A Cᵢ× center in NbHfTiC₃ in P3m1 (24-atom cell) was studied in GGA-PBEsol, where its DOS within ~0.4 eV of EF equals 0.281 states/eV per atom.

Within HSE06+D3(BJ), arsenic triselenide in R-3m is found to have a computed energy band gap of 0.52 eV. In the lab, As2Se3 (P21/c) shows a band gap of 1.99 eV (single crystal, 10 K, electroabsorption).

Within GGA-PBE, potassium phosphide (0001) in P6₃/mmc (15.2 Å film) is found to have an ionisation energy of 2.10 eV.

Within HSE, a two-dimensional (2D) nanosheet of BiSbSTe₂ in R3m (1 layer) is found to have a computed energy band gap of 1.25 eV.

Within GGA-PBEsol, RhRu₃ (010) in Pmmn (4.3 Å film) (remark: doubtful: it includes the strain energy of another functional's geometry) is found to have a surface energy per unit area of 2.86 J/m^2.

Within GGA-PBEsol, Li3AgAuF5 in Imm2 is found to have a formation energy of -1.97 eV per atom.

Within DFT-LDA, Sn3Se2S4 in P-1 is found to have a computed energy band gap of 0.70 eV.

Within rev-vdW-DF2, a two-dimensional (2D) nanosheet of 1T-germanium diiodide (3 layers) is found to have a mean NN distance of 3.014 angstrom, a height difference Δz between the highest and lowest atoms of 17.32 angstrom and an average interlayer spacing of 6.897 angstrom.

Within non-SCC DFTB (tight binding), β-silicon nitride is found to have a cell volume per atom of 10.5 Å³/atom. In experiments on it, the volume is 10.40 Å³/atom (295 K, diffraction).

Within MACE-MPA-0 (machine-learned potential), Ni₇Co₂FeMn₂ in Pm is found to have a polycrystalline shear wave velocity of 3.406 km s⁻¹ and a ΘD (elastic) of 502.8 K.

Within SevenNet-0 (machine-learned potential), FeMg₃Si₂O₈ in Pmc2₁ is found to have a cell volume per atom of 10.9 Å³/atom.

Within MACE-MPA-0 (machine-learned potential), SnTiSe₄O₁₂ in P-1 is found to have a polycrystalline shear modulus in the Voigt-Reuss-Hill approximation of 18.75 GPa, an isotropic Young's modulus in the Voigt–Reuss–Hill (VRH) scheme of 48.04 GPa, a largest normal-mode wavenumber at the simulation cell's Brillouin-zone center of 816.6 cm^-1 and a ΔH_mix relative to TiSe₂O₆ (P21/c) and SnSe₂O₆ (P21/c) of 0.468 meV per atom.

Within DFT-LDA, SnZnSe2 in R3m is found to have a hole effective mass mh* harmonically averaged over directions of 0.238 mₑ.

The (100) surface of Fe3NiP2 in Pmn21 (3.5 Å film) was studied in GGA-PBEsol, where its total magnetic moment per atom equals 1.05 μB per atom.

Within BLYP, Pb3S2Se in P-3m1 (remark: doubtful) is found to have a conduction-band effective mass of 0.14 mₑ.

A sheet of 1T-SnSe2 in P-3m1 (1 layer) was studied in PBE+D3(BJ), where its cleavage energy equals 0.36 J/m^2.